First-principles data

* NiNb$_2$O$_6$ in P$\bar{1}$, lattice fixed to that of NiV$_2$O$_6$: r2SCAN meta-GGA theoretical energy gap 1.61 eV; vs experiment: unstrained NiNb2O6 (columbite-type orthorhombic, Pbcn): band gap = 2.2 eV
* zinc-blende SiGe in F-43m: GFN1-xTB (tight binding) polycrystalline longitudinal elastic wave velocity v$_l$ 5.958 km s⁻¹, transverse acoustic velocity v$_T$ in polycrystalline form 3.284 km s⁻¹, elastic-constant Debye temperature T$_D$ 382.4 K
* Mo$_3$SnS$_8$ in Pmm2, (010) plane strained biaxially by -1.2%: PBE+D3(BJ) V/N 18.2 Å³ per atom
* Mg$_5$S$_4$Se in I$\bar{4}$m2: DFT (PBEsol) density 2.352 g/cm3, average distance from each atom to its closest neighbor 2.461 Å, lattice parameter along the a axis 4.038 Å, c-axis lattice parameter 28.47 Å, average Mg-site bond length (4 nearest neighbors) 2.471 Å
* Sn$_3$Ge$_4$SeTe$_6$ in Cm: PET-MAD-S 1.6 (machine-learned potential) (remark: without LO-TO splitting) maximum zone-center phonon frequency (no LO-TO splitting) 179 1/cm
* LaCu$_4$Ni in Cmmm, (001) plane strained biaxially by -1%: DFT (PBEsol) average DOS within approximately ±0.2 eV of the Fermi level 0.538 states/eV per atom, elastic strain energy 1.996 meV/atom, mean in-plane normal stress in the tension-positive convention -2.068 GPa
* pseudobrookite MgTi$_2$O$_5$, (100) plane strained biaxially by -1%: r2SCAN meta-GGA (remark: doubtful) orientationally averaged effective hole mass (harmonic average) 1.041 mₑ
* Cd$_2$AsI in P3m1, +3% [0001]/[1$\bar{1}$00] shear strain: revPBE+D3 (remark: without LO-TO splitting) maximum zone-center phonon frequency (no LO-TO splitting) 217 1/cm
* Sb, 2D sheet: DFT (PBEsol) average distance from each atom to its closest neighbor 2.814 Å, thickness between the outermost atoms 2.784 Å, lattice parameter along the a axis 4.343 Å, b 4.694 Å, average Sb-site bond length (3 nearest neighbors) 2.878 Å
* zinc-blende ZnS in F-43m, +4.5% shear strain between [110] and [001]: DFT (PBEsol) lowest optical phonon frequency at Γ (imaginary shown as negative) 274.8 1/cm
* CuAsSe$_2$ in P$\bar{4}$m2: PET-OMAD-S (machine-learned potential) V/N 22.3 Å³ per atom
* TiNb$_2$CN$_2$ in Imm2: DFT (PBEsol) V/N 10.3 Å³ per atom
* beta-BiI in C2/m, +3% uniaxial strain along [100]: GLLB-SC theoretical smallest direct gap 1.199 eV; vs experiment: unstrained BiI (C2/m): band gap = 0.09 eV (ARPES)
* In6TeSSe4 in Cm, -1.2% biaxial strain in the (001) plane: PBE+D3(BJ) distance from S to its farthest first-shell neighbor 2.611 Å, ε$_⊥$ (normal to the (001) plane) 2.689 %
* Ga$_2$AlAsSb$_2$ in Imm2, +3% [001]/[100] shear strain: DFT (PBE) elastic strain energy 2.997 meV/atom, stress in shear 1.156 GPa
* Hf$_2$W$_2$CN$_3$ in P$\bar{6}$m2: PET-OMat-S (machine-learned potential) formation energy per atom -0.72 eV per atom